With r²SCAN, we obtain for W3Be4B4 (tungsten beryllium boride) in Immm, #71 a volume of 8.9 Å³ per atom.
With r²SCAN, we obtain for the Nb-V-Cu compound Nb2V5Cu3 in Pmma, #51 a volume of 13.9 Å³ per atom.
Calculations on Ti2VMoTe5 (titanium vanadium molybdenum telluride) in I4mm, #107 with r²SCAN+rVV10 yield a volume of 23.3 Å³ per atom.
With r²SCAN, we obtain for Ta (elemental tantalum) in Cmmm, #65 (no spin) a volume of 18.5 Å³ per atom. Experimentally, Ta (P-421m) has a volume of 18.44 Å³/atom (295 K, diffraction).
Calculations on GdInO2 in P4/nmm with r²SCAN yield a volume of 17.5 Å³ per atom.
Calculations on Ni4Bi2S in C2/m with r²SCAN+rVV10 yield a volume of 16.7 Å³ per atom.
With r²SCAN, we obtain for LiMgSc5V2N8 in R3m, #160 a volume of 10.9 Å³ per atom.
Calculations on Co2NbTe6 (cobalt niobium telluride) in P-3m1, #164 with r²SCAN+rVV10 yield a volume of 24.1 Å³ per atom.
With r²SCAN, we obtain for YFeRhSi2 in P4/nmm a volume of 15.9 Å³ per atom.
With r²SCAN+rVV10, we obtain for In2AlAsP2 in P2 a volume of 24.4 Å³ per atom.
With r²SCAN, we obtain for AlGe3N5 in Pmn21, #31 a volume of 11.8 Å³ per atom.
With r²SCAN, we obtain for Ba2TaO5 (barium tantalum oxide) in Immm, #71 a volume of 20.2 Å³ per atom.
With r²SCAN, we obtain for CaMg2P2 (calcium magnesium phosphide) in P-3m1, #164 a volume of 21.5 Å³ per atom.
Calculations on HfNi2N in I4/mmm with r²SCAN yield a volume of 11.8 Å³ per atom.
With r²SCAN+rVV10, we obtain for Th2IrH3O2 in I4mm, #107 a volume of 12.3 Å³ per atom.
Calculations on MgAl2TiO6 (magnesium aluminum titanium oxide) in P1, #1 with r²SCAN yield a volume of 9.9 Å³ per atom.
With r²SCAN, we obtain for Ca4NiIr3O14 in R-3m a volume of 11.8 Å³ per atom.
Calculations on ordered CaMg1.5Zn0.5P2 in P-3m1, #164 with LAK yield a volume of 21.0 Å³ per atom.
With r²SCAN, we obtain for Cd3RhO6 in R-3 a volume of 13.2 Å³ per atom.
With r²SCAN, we obtain for InGa2AlO6 in P2/m a volume of 11.1 Å³ per atom.
With r²SCAN+U, we obtain for SrCrO2 in P4/mmm a volume of 13.6 Å³ per atom.
With HSE06, we obtain for rock-salt lanthanum monophosphide a volume of 27.7 Å³ per atom. Measurements on it find a volume of 27.18 Å³/atom (diffraction).
Calculations on Nb5B3 in P2/m with r²SCAN yield a volume of 13.1 Å³ per atom.
Calculations on La2GdScRuI5 in P1, #1 with r²SCAN yield a volume of 36.6 Å³ per atom.